Calculated properties

At the GGA-PBEsol level, a neutral missing Sn atom (site 2 of 4) in Ge₂Se₃Sn₄Te₃ in P3m1, No. 156 (36-atom cell) shows a calculated energy of the lowest unoccupied state relative to the highest occupied state of 0.000 eV.
According to LDA, a neutral missing N atom (next to 3 Ge) in ordered Ge₂.₅Si₀.₅N₄ in I4̄, No. 82 (28-atom cell) has a net spin magnetisation per cell of 0.999 μB and a largest atomic spin magnetic moment of 0.400 μB.
At the LDA level, a two-dimensional crystal of ordered InSe₀.₅S₀.₅ in R3m, No. 160 (1 layer) (remark: doubtful) shows an orientationally averaged effective hole mass (harmonic average) of 3.672 mₑ.
According to r²SCAN, Al₂C₄Mo₃Ti₃ in P3m1, No. 156 (remark: doubtful: it includes the strain energy of another functional's geometry) has a ΔEf of -0.5 eV per atom.
At the r²SCAN level, Ge₂Si₂TaTi in F222, No. 22 shows a cell length a of 4.903 angstrom, a unit cell dimension b of 8.510 angstrom, a lattice parameter c of 8.674 angstrom, a volumetric mass density of 7.895 g/cm^3, an average nearest-neighbor distance ⟨dNN⟩ of 2.572 angstrom and an average bond length from Ta to its 10 closest atoms of 2.750 angstrom.
According to PBE+D4, a (100) slab of Ag₂CuSb in Pmn2₁, No. 31 (9.2 Å film) has a calculated bandgap energy of 0.0 eV.
At the GGA-PBE level, a (100) slab of Al₃AsP₂ in Pmn2₁, No. 31 (3.9 Å film) shows an electron affinity (EA) of 3.7 eV.
According to GGA-PBE, a (111) thin film of Cd₃Nb (about 12 Å thick, with Ag for the outermost Cd) has a calculated bandgap energy of 0.0 eV.
According to GGA-PBEsol, a (100) slab of AgIrSi₂ in Pmn2₁, No. 31 (7.1 Å film) has a work function Φ of 4.7 eV.
At the MACE-MPA-0 (machine-learned potential) level, a (110) slab of AlCuNi in I4mm, No. 107 (6.2 Å film) shows a surface energy of 1.4 J/m².
According to GGA-PBE, a (001) slab of trirutile-type MgO₆Ta₂ (4.6 Å film) (remark: doubtful: it includes the strain energy of another functional's geometry) has a surface energy of 2.5 J/m².
According to optB88-vdW, Cs2TiBrI4Cl in Cm has a calculated bandgap energy of 0.7 eV.
At the HSE06 level, CrBr2 in C2/m (remark: not the ground state; doubtful: the step to a band edge, which was taken from another method's bands, may not hold here) shows a calculated bandgap energy of 2.6 eV.
According to r²SCAN, Pb substituting for Al (site 1 of 2) in AlAsIn₂N₂ in Pm, No. 6 (1 in 4) has an electronic DOS in a window of about ±0.4 eV centered on the Fermi energy of 0.110 states/eV per atom.
At the r²SCAN level, Mn substituting for Fe in ε-FeSi in P213 (1 in 16) (remark: doubtful: the cells may be in different spin or electronic states, so their differences needn't come from the stated change) shows a cell length a of 4.446 angstrom, a ⟨dNN⟩ (dopant site, 13-fold coordination) of 2.562 angstrom and a relative change in volume per atom of 2.820 %.
At the SevenNet-0 (machine-learned potential) level, TiAlO3 in R3c shows a G_VRH of 75.79 GPa, a Hill Young's modulus EH of 201.2 GPa, a maximum phonon frequency at Γ (simulation cell) of 613.7 cm-1 and an alloy formation enthalpy from the R3̄c parent compounds Al₂O₃ and Ti₂O₃ of 118.2 meV/atom.
At the GGA-PBEsol level, the (101) surface of ThCr2Si2-type SrCo2P2 in I4/mmm (3.5 Å film) shows an average nearest-neighbor distance ⟨dNN⟩ of 2.315 angstrom, a vertical distance between the film's topmost and bottommost nuclei of 2.412 angstrom and a minimum distance between any two atoms of 2.127 angstrom.
According to PBE+D3(BJ), Hf12As2S19Se3 in R3 (middle pair) has a pair association energy (negative favors association) of -0.157 eV.
According to GGA-PBE, Nb substituting for Ta (site 1 of 2) in LaYTa2O8 in P2 (1 in 4) has a calculated widest DOS gap near the Fermi level EF of 3.563 eV and a calculated energy of the lowest unoccupied state relative to the highest occupied state of 3.563 eV.
According to GGA-PBEsol, Y substituting for La in rhombohedral perovskite AlLaO₃ (1 in 8) has an energy of substitution of 0.3 eV.
According to GGA-PBEsol, MoP in P6₃/mmc, No. 194 has an atomic volume of 14 Å^3/atom. Experimentally, MoP (P-6m2) has a volume of 14.35 Å³/atom (diffraction).
According to GGA-PBE, Fe substituting for Zn (site 1 of 2) in ordered Mg₀.₅Zn₀.₅O in P3m1, No. 156 (1 in 8) (remark: doubtful: the moment doesn't fit the electron count, so bands are partly filled on this k-mesh) has a net spin magnetisation per cell of 4.205 μB and a largest atomic spin magnetic moment of 3.664 μB.
At the AM05 level, Hg₈SSeTe₆ in Pmm2, No. 25 (remark: doubtful: it includes the strain energy of another functional's geometry) shows a ΔEf of -0.2 eV per atom.
At the GGA-PBE level, a (100) slab of HfW in Cmmm, No. 65 (10.0 Å film) shows an average nearest-neighbor distance ⟨dNN⟩ of 2.770 angstrom, a vertical distance between the film's topmost and bottommost nuclei of 8.352 angstrom and a minimum distance between any two atoms of 2.668 angstrom.